Simulation summary

[HSE06] HfNb5 [#65], under 7.5 GPa pressure: calculated band gap = 0.0 eV
[rVV10] CS2 [#167]: volume = 25 Å³ per atom
[LDA+U] MgBeZn2S4 [#160]: hole mass (harmonic mean over directions) = 0.571 m_e
[PBEsol] ScIn2AlO6 [C2/m]: volume = 11 Å³ per atom
[PBEsol] CsCdInBr2Cl4 [#5]: lowest optical phonon at the zone centre (negative if imaginary) = 36.41 cm⁻¹, mean electronic relative permittivity = 2.962, long-wavelength refractive index (mean over directions) = 1.721
[r2SCAN+SOC] Ta [#229]: volume = 18 Å³ per atom [observed: volume = 18.01 Å³/atom (diffraction)]
[HSE06] Cd3ZnTe3S [Pmm2], -1% uniaxial strain along [001]: longest distance from S to its first shell of neighbours = 2.566 Å, mean transverse strain = 0.389 %
[HSE06] Sc2NiIn [P4/mmm]: lowest optical phonon at the zone centre (negative if imaginary) = 97.74 cm⁻¹